First-principles data

With HISS, we obtain for Pd6Sc3Lu2Y (Immm) (+1% uniaxial strain along [001]) a calculated band gap of 0.0 eV.
Calculations on ZrTeS4 (P2/m) with MN12-SX yield a calculated band gap of 1.5 eV.
With r2SCAN+D3(BJ), we obtain for C4H12Si (Pnma) (at 8 GPa) a calculated band gap of 6.9 eV.
Calculations on FeBaS2O8 (P-3m1) (+1.5% uniaxial strain along [0001]) with HSE06 yield a calculated band gap of 3.8 eV.
Calculations on Ta2W3 (R-3m) (-4.5% uniaxial strain along [0001], other dimensions held) with vdW-DF-cx yield a calculated band gap of 0.0 eV.
With WC, we obtain for ZnIr3Nb2 (P4/mmm) (on the lattice of Mn2Ir3Zn) a calculated band gap of 0.0 eV.
Calculations on Pt6Ga8Si (R-3) with PBEsol+SOC yield a calculated band gap of 0.0 eV.
Calculations on Ta7PbO9 (P4/mmm) with rSCAN yield a calculated band gap of 0.0 eV.
With PBE0@PBE, we obtain for PtZrS4 (P2/m) (-1% biaxial strain in the (100) plane) a calculated band gap of 2.0 eV.
Calculations on Pt2La3O7 (I4/mmm) (on the lattice of La3Ni2O7) with r2SCAN+rVV10 yield a calculated band gap of 0.0 eV.
With HSE06, we obtain for Fe5Zn4Si (P4/mmm) a calculated band gap of 0.0 eV.
With LDA, we obtain for Al2GaIn3Sb6 (Cm) (Cm order with 67% unlike pairs) (remark: doubtful: the gap is so narrow that the bands may be crossed or inverted) a calculated band gap of 0.0 eV.
Calculations on Ga2MgSiAs4 (Fmm2) with LC-ωPBE yield a calculated band gap of 6.0 eV.
With HSE06, we obtain for CuNi2Pd4Co (P4mm) (+2% biaxial strain in the (001) plane, other dimensions held) (remark: doubtful: it relaxed to a cell whose proportions differ from the given one's by over 8%) a calculated band gap of 0.0 eV.
With DSH, we obtain for Al2Ga5InAs8 (C2) (at 4.5 GPa) a calculated band gap of 2.0 eV.
Calculations on α-cristobalite GeO2 (P41212) (+2% uniaxial strain along [100], other dimensions held) with HSE06 yield a calculated band gap of 5.5 eV. When unstrained GeO2 (rutile, P42/mnm) is measured, the band gap is 4.68 eV (10 K, optical absorption).
With PBEsol, we obtain for LiIn2S3I (Cm) a calculated band gap of 1.2 eV.
Calculations on Ag5Al6 (Immm) (on the lattice of Ir5Al6) with r2SCAN yield a calculated band gap of 0.0 eV.
Calculations on Ga2AlCu4BS8 (C2) (-1% biaxial strain in the (001) plane) with HSE06 yield a calculated band gap of 2.8 eV.
With PBEsol, we obtain for CuNbO3 (P21/c) a calculated band gap of 0.7 eV. As measured, CuNbO3 (C2/m) has a band gap of 1.89 eV (powder, diffuse reflectance).
With HSE06+D3, we obtain for Nb2FeS6 (Cm) (+1.6% uniaxial strain along [010]) a calculated band gap of 1.9 eV.
Calculations on HfZr2S5Te (P1) (P1 order with 67% unlike pairs) with MGGAC yield a calculated band gap of 1.2 eV.
With HSE06, we obtain for C12H28NiP2Se4 (P21/c) (at 1.5 GPa) a calculated band gap of 3.0 eV.
Calculations on GaInPAs (Pmm2) (at 1 GPa) with GW (G0W0 from HSE06) yield a calculated band gap of 1.5 eV.
With r2SCAN0, we obtain for C4H6O2Se2 (P-1) (on the lattice of C4H6O2S2) a calculated band gap of 3.7 eV.
With AM05, we obtain for Ti4CdSiC2 (P-6m2) a calculated band gap of 0.0 eV.
With MS2, we obtain for Ga2Y2Ge2N (I4/mmm) (on the lattice of Y2Sc2Ge2N) a calculated band gap of 0.0 eV.
Calculations on B2 AlPd (Pm-3m) (+1% uniaxial strain along [111], other dimensions held) with r2SCAN yield a calculated band gap of 0.0 eV.
With PBEsol, we obtain for full-Heusler GaCo2Zr (Fm-3m) (+2% biaxial strain in the (001) plane, other dimensions held) a calculated band gap of 0.0 eV.
Calculations on CdTe (P42/mnm) with PBEsol yield a calculated band gap of 0.8 eV. Measurements on CdTe (F-43m) find a band gap of 1.56 eV (bulk).
Calculations on Zn7HgS6Se2 (P3m1) with HSE06 yield a calculated band gap of 2.0 eV.
With rev-vdW-DF2, we obtain for La2CI2 (P-3m1) a calculated band gap of 0.3 eV.